DFT results

1. Mg8Ir2Pd (Immm): DFT-r2SCAN volume 18 Å³ per atom
2. SnRu2Sc (No. 123): DFT-r2SCAN volume 16 Å³ per atom
3. Mg4Sc (No. 87): DFT-r2SCAN volume 23 Å³ per atom
4. NiFe3P4 (No. 6): DFT-r2SCAN volume 12 Å³ per atom
5. Rh4Cr3Mo (No. 139): DFT-r2SCAN volume 14 Å³ per atom
6. AlZrMg (No. 189): DFT-r2SCAN volume 20 Å³ per atom
7. NaCrP2S6 (P21/c): DFT-r2SCAN volume 23 Å³ per atom
8. PtCoMn2 (No. 123): DFT-r2SCAN volume 13 Å³ per atom
9. C8H6N2O (No. 14): r2SCAN+rVV10 volume 9 Å³ per atom
10. AlRuNiMn (No. 216): DFT-r2SCAN volume 13 Å³ per atom
11. Mo6CsSe7 (No. 148): DFT-r2SCAN volume 25 Å³ per atom
12. Np3CuK4O12 (No. 139): DFT-r2SCAN volume 15 Å³ per atom
13. Sr2AgGa3Sn4 (P-4m2): DFT-r2SCAN volume 26 Å³ per atom
14. IrIBr6 (No. 12): r2SCAN+rVV10 volume 34 Å³ per atom
15. RbAgSeCl6 (P312): r2SCAN+rVV10 volume 30 Å³ per atom
16. InPtPd (No. 11): DFT-r2SCAN volume 17 Å³ per atom
17. Al3FeV12 (No. 47): DFT-r2SCAN volume 13 Å³ per atom
18. Cu2CrTi3P6O24 (No. 146): r2SCAN+U volume 12 Å³ per atom
19. Cd3PuO6 (P-1): r2SCAN+U volume 15 Å³ per atom
20. cattiite (Mg3(PO4)2·22H2O): r2SCAN+rVV10 volume 8 Å³ per atom [experiment: volume 8.46 Å³/atom (diffraction)]
21. RhRuY2Ge2 (No. 26): DFT-r2SCAN volume 19 Å³ per atom
22. Ge5SbTe7 (No. 8): r2SCAN+rVV10 volume 28 Å³ per atom
23. WInBiO6 (No. 163): DFT-r2SCAN volume 14 Å³ per atom
24. Sc6SbSe4 (No. 63): DFT-r2SCAN volume 21 Å³ per atom